* HgZnSeTe [Pmn2$_{1}$], (100) facet, 6.4 Å film: r2SCAN electron affinity χ 4.0 eV
* MgHg2SSe2 [Cmc21], (010) surface, 10.9 Å film: r2SCAN electron affinity χ 4.6 eV
* LuScS$_{2}$Br$_{2}$ [Pmm2], ultrathin sheet, 2 layers: rVV10 (remark: doubtful) electron affinity χ 4.7 eV
* ScInSe$_{2}$ [R-3m], (11-20) facet, 3.9 Å film: r2SCAN electron affinity χ 3.6 eV
* ZnTe (zinc telluride) [P4$_{2}$/mnm], (100) facet, 11.1 Å film: LDA electron affinity χ 4.0 eV; vs experiment: ZnTe (F-43m): electron affinity = 3.53 eV
* NaNiO$_{2}$ (sodium nickel dioxide) [Pmmn], (100) facet, 4.2 Å film: r2SCAN electron affinity χ 4.0 eV
* K2NaBi [P63/mmc], (10-10) surface, 9.8 Å film: PBEsol electron affinity χ 2.4 eV
* Mg$_{2}$Cd$_{3}$S$_{4}$Te [R3m], (11-20) facet, 6.3 Å film: r2SCAN+rVV10 electron affinity χ 3.7 eV
* MgZn$_{2}$Se$_{3}$ [I-4m2], (100) facet, 10.1 Å film: HSE06 electron affinity χ 3.4 eV
* HgZn4S3Te2 [Cm], (010) surface, 6.1 Å film: PBEsol electron affinity χ 3.8 eV
* PdSe (palladium monoselenide) [P4$_{2}$/mmc], (101) facet, 6.3 Å film: r2SCAN+SOC electron affinity χ 4.9 eV
* Ga$_{2}$V$_{2}$O$_{7}$ [C2/m], (110) facet, 9.7 Å film: HSE06 electron affinity χ 4.4 eV
* Na4InBr5 [I4/m], (100) surface, 14.4 Å film: LDA electron affinity χ 2.4 eV
* CsO$_{3}$Cl [R3m], (11-20) facet, 6.3 Å film: PBEsol electron affinity χ 1.0 eV
* CaPb$_{2}$Br$_{6}$, ultrathin sheet: HSE06 electron affinity χ 3.6 eV
* NiTa$_{2}$S$_{6}$ [C2/m], ultrathin sheet, 1 layer: HSE06+D3(BJ) (remark: doubtful) electron affinity χ 5.6 eV
* NbSe$_{2}$I$_{2}$ [C2/m], ultrathin sheet, 1 layer: r2SCAN+D3(BJ) electron affinity χ 4.1 eV
* ordered AgTe$_{0.5}$S$_{0.5}$ [Cmc2$_{1}$], (100) facet, 11.1 Å film: LDA electron affinity χ 4.6 eV
* Ag$_{2}$GaBO$_{4}$ [I-4], (100) facet, 9.7 Å film: PBEsol electron affinity χ 4.9 eV
* RbBaBr$_{3}$ [Pmmn], (100) facet, 9.8 Å film: r2SCAN electron affinity χ 1.7 eV
* Gadox (gadolinium oxysulphide), (10-11) facet, 11.8 Å film: HSE06 electron affinity χ 1.4 eV
* ordered In$_{0.6}$Al$_{0.4}$Sb [Imm2], (100) facet, 4.5 Å film: PBEsol electron affinity χ 3.7 eV
* Pb$_{5}$S$_{2}$I$_{6}$ [C2/m], ultrathin sheet, 2 layers: vdW-DF-cx electron affinity χ 4.0 eV
* BaS$_{3}$ (barium trisulfide) [Aea2], (100) facet, 10.3 Å film: r2SCAN electron affinity χ 3.0 eV
* LaAgF4 [P4/mmm], (101) surface, 9.9 Å film: PBEsol electron affinity χ 3.3 eV
* CsTlZn$_{2}$Sb$_{2}$ [P-3m1], (11-20) facet, 6.8 Å film: vdW-DF3-opt1 electron affinity χ 3.3 eV
* SnGeSSe [P2$_{1}$/m], ultrathin sheet, 2 layers: HSE06@PBE electron affinity χ 3.7 eV
* In$_{2}$GaTeSe$_{2}$ [Cm], ultrathin sheet, 1 layer: HISS (remark: doubtful) electron affinity χ 3.8 eV
* In$_{2}$GaPSb$_{2}$ [I-4m2], (100) facet, 8.7 Å film: LDA electron affinity χ 4.1 eV
* BaPtTeO$_{6}$ [P312], (11-20) facet, 5.3 Å film: optPBE-vdW (remark: doubtful: the cells may differ in a second way, such as a distortion that only some of them made, so their differences needn't come from the stated change) electron affinity χ 5.9 eV
* gadolinium orthoaluminate perovskite, (100) facet, 5.3 Å film: HSE06 electron affinity χ 2.1 eV
* Rb2AgNbS4 [Fddd], (100) surface, 5.8 Å film: PBEsol electron affinity χ 3.7 eV